First-principles data

* trigonal In$_3$Ni$_2$ [P-3m1, No. 164]: hybrid DFT (HSE06) (remark: without LO-TO splitting) top zone-centre optical mode 208 cm⁻¹
* monoclinic ZrSn$_2$F$_8$ [C2/m, No. 12], ε$_{biax}$ = -2.4% in the (001) plane: rVV10 (remark: without LO-TO splitting) top zone-centre optical mode 574 cm⁻¹
* rhombohedral Cu$_2$NiSr [R-3m, No. 166]: SevenNet-0 (machine-learned potential) (remark: without LO-TO splitting) top zone-centre optical mode 240 cm⁻¹
* orthorhombic PtNa$_2$Se$_2$ [Cmc2$_1$, No. 36], uniaxial strain ∥ [010]: +2.4%, transverse dimensions constant: DFT (r2SCAN) (remark: without LO-TO splitting) top zone-centre optical mode 223 cm⁻¹
* tetragonal Ta$_2$ZnSe$_6$ [P4$_2$/mnm, No. 136]: DFT-PBEsol (remark: without LO-TO splitting) top zone-centre optical mode 258 cm⁻¹
* rhombohedral Ga$_7$P$_2$As$_5$ [R3m, No. 160]: PET-OMAD-S (machine-learned potential) (remark: without LO-TO splitting) top zone-centre optical mode 356 cm⁻¹
* Zn2SiGeSe6 [R3], -1.5% uniaxial strain along [0001]: HSE06+D3(BJ) (remark: without LO-TO splitting) top zone-centre optical mode 382 cm⁻¹
* anatase (titanium dioxide): DFT (r2SCAN) (remark: without LO-TO splitting) top zone-centre optical mode 631 cm⁻¹ [measured: highest zone-centre phonon 639 cm⁻¹ (anatase, powder, Raman)]
* tetragonal BiSr$_2$Br$_2$ [I4/mmm, No. 139]: DFT-PBEsol (remark: without LO-TO splitting) top zone-centre optical mode 173 cm⁻¹
* tetragonal Ca$_2$SrBaSb$_2$O [I4mm, No. 107]: DFT-PBEsol (remark: without LO-TO splitting) top zone-centre optical mode 294 cm⁻¹
* rhombohedral LiLaSTe [R-3m, No. 166], ε$_{biax}$ = -0.75% in the (10-10) plane: DFT-PBEsol (remark: without LO-TO splitting) top zone-centre optical mode 311 cm⁻¹
* hexagonal W$_3$Hf$_3$Ge$_2$Si [P-62m, No. 189], with the lattice vectors of Ti$_3$W$_3$Ge$_2$Si: DFT (r2SCAN) (remark: without LO-TO splitting) top zone-centre optical mode 486 cm⁻¹
* OI2 [I41/amd]: rVV10 (remark: without LO-TO splitting) top zone-centre optical mode 315 cm⁻¹
* B20 nickel monosilicide, ε$_{biax}$ = -3% in the (001) plane: HSEsol (remark: without LO-TO splitting) top zone-centre optical mode 414 cm⁻¹ [measured: NiSi (Pnma): highest zone-centre phonon 398 cm⁻¹ (film, Raman scattering at room temperature)]
* ScNiC2 [Amm2]: DFT-PBEsol (remark: without LO-TO splitting) top zone-centre optical mode 1383 cm⁻¹
* LaPd2Ga [R-3m]: DFT-PBEsol (remark: without LO-TO splitting) top zone-centre optical mode 198 cm⁻¹
* monoclinic Ni$_2$W$_3$ [C2/m, No. 12]: EAM (force field) (remark: without LO-TO splitting) top zone-centre optical mode 238 cm⁻¹
* orthorhombic Zn$_2$PdLaCa [Imm2, No. 44], ε$_{biax}$ = +1.2% in the (100) plane: SevenNet-l3i5 (machine-learned potential) (remark: without LO-TO splitting) top zone-centre optical mode 203 cm⁻¹
* trigonal PtLaI [P-3m1, No. 164], ε$_{biax}$ = +1.5% in the (0001) plane: rev-vdW-DF2 (remark: without LO-TO splitting) top zone-centre optical mode 164 cm⁻¹
* tetragonal Sn$_2$Ca$_2$SbP [P4mm, No. 99]: PET-MAD-S 1.6 (machine-learned potential) (remark: without LO-TO splitting) top zone-centre optical mode 334 cm⁻¹
* 2Ha-tantalum diselenide, uniaxial strain ∥ [1-100]: +1.6%, transverse dimensions constant: rVV10 (remark: without LO-TO splitting) top zone-centre optical mode 245 cm⁻¹
* orthorhombic Al$_5$GaSb$_6$ [C222, No. 21]: PET-OMAD-S (machine-learned potential) (remark: without LO-TO splitting) top zone-centre optical mode 334 cm⁻¹
* rhombohedral AlCo$_3$Hf$_2$ [R-3m, No. 166]: PET-OMat-S (machine-learned potential) (remark: without LO-TO splitting) top zone-centre optical mode 446 cm⁻¹
* zinc-blende SiGe [F-43m], +0.75% uniaxial strain along [110]: DFT-PBEsol (remark: without LO-TO splitting) top zone-centre optical mode 406 cm⁻¹ [measured: Si0.5Ge0.5 (diamond-type random alloy, Fd-3m): highest zone-centre phonon 490 cm⁻¹ (film, 300 K, Raman scattering)]
* cubic antiperovskite SnBa$_3$O: PET-OMAD-S (machine-learned potential) (remark: without LO-TO splitting) top zone-centre optical mode 151 cm⁻¹
* trigonal In$_2$Cu$_2$Co [P3m1, No. 156], under 16 GPa pressure: PET-OMat-S (machine-learned potential) (remark: without LO-TO splitting) top zone-centre optical mode 270 cm⁻¹
* L12 Rh$_3$Nb, ε$_{biax}$ = +3% in the (110) plane: WC (remark: without LO-TO splitting) top zone-centre optical mode 228 cm⁻¹
* tetragonal Cu$_3$RhHf$_2$ [P4mm, No. 99], under 16 GPa pressure: hybrid DFT (HSE06) (remark: without LO-TO splitting) top zone-centre optical mode 232 cm⁻¹
* orthorhombic Ni$_4$Fe [Immm, No. 71], +3% (100) biaxial strain, out-of-plane dimension fixed: DFT (r2SCAN) (remark: without LO-TO splitting) top zone-centre optical mode 241 cm⁻¹
* TaOsRh2 [P4/mmm]: DFT-PBEsol (remark: doubtful: differences from other cells or methods may come from unequal k-meshes, smearings or other settings; without LO-TO splitting) top zone-centre optical mode 226 cm⁻¹
* BaMgAu [P-6m2]: DFT (r2SCAN) (remark: without LO-TO splitting) top zone-centre optical mode 220 cm⁻¹
* 3R-molybdenum diselenide, ε_[11-20] = +1.5%, uniaxial: rev-vdW-DF2 (remark: without LO-TO splitting) top zone-centre optical mode 340 cm⁻¹ [measured: MoSe2 (monolayer, P63/mmc): highest zone-centre phonon 355.1 cm⁻¹ (monolayer, 4 K, near-resonant Raman)]